Calculated properties

LDA predicts that ScAgSe2 (C2/m, #12) has a calculated band gap Eg of 0.50 eV.
revM11 gives SiGe (Pmma, #51) a calculated band gap Eg of 4.52 eV. Measurements on Si0.5Ge0.5 (alloy, amorphous) find an optical gap of 1.43 eV (film, hydrogenated a-Si,Ge:H, about 50 at.% Ge, magnetron sputtered, Tauc plot).
HSE06 predicts that SrO (P42/mnm, #136) has a calculated band gap Eg of 3.63 eV. In experiments on SrO (Fm-3m), the band gap is 5.77 eV.
mBEEF gives Ba4MgSe5 (R-3m, #166) a calculated band gap Eg of 2.57 eV.
HSE06 gives Hf2Mn3Ga (R-3m, #166) a calculated band gap Eg of 0.00 eV.
LDA predicts that Sn6SiS6O2 (Imm2, #44) has a calculated band gap Eg of 0.75 eV.
HSE06 gives Al2InP3 (P6322, #182) a calculated band gap Eg of 0.00 eV.
r2SCAN gives Zn6SSeTe4 (P3m1) a calculated band gap Eg of 1.01 eV.
evGW@r2SCAN predicts that InB3N4 (Cm, #8) (biaxially strained by -1% in the (001) plane) has a calculated band gap Eg of 1.71 eV.
DD-r2SCANH predicts that ScSBr (C2/m) has a calculated band gap Eg of 3.96 eV.
HSE06 gives Ta10MoW (P-1, #2) a calculated band gap Eg of 0.00 eV.
GW (G0W0@HSE06) gives BaZrAs2O8 (C2/m, #12) (lattice fixed to that of BaTiAs2O8) a calculated band gap Eg of 7.22 eV.
HSE06 gives Ti2AlC (R3m, #160) a calculated band gap Eg of 0.00 eV. Experimentally, Ti2AlC (MAX phase, P63/mmc) has a band gap of 0 eV (a metal, no gap).
AM05 predicts that zinc-blende ZnS (F-43m, #216) (ε_biax = +2% in the (110) plane, all other strains zero) has a calculated band gap Eg of 1.90 eV. Experimentally, unstrained ZnS (sphalerite, F-43m) has a band gap of 3.6 eV.
HISS gives AlB5P5As (Pm, #6) (-1% uniaxial strain parallel to [010]) (remark: doubtful) a calculated band gap Eg of 0.60 eV.
LDA predicts that SnSe (P3m1) has a calculated band gap Eg of 0.00 eV. As measured, SnSe (orthorhombic Pnma layered) has a band gap of 0.83 eV (295 K, near-infrared absorption spectroscopy).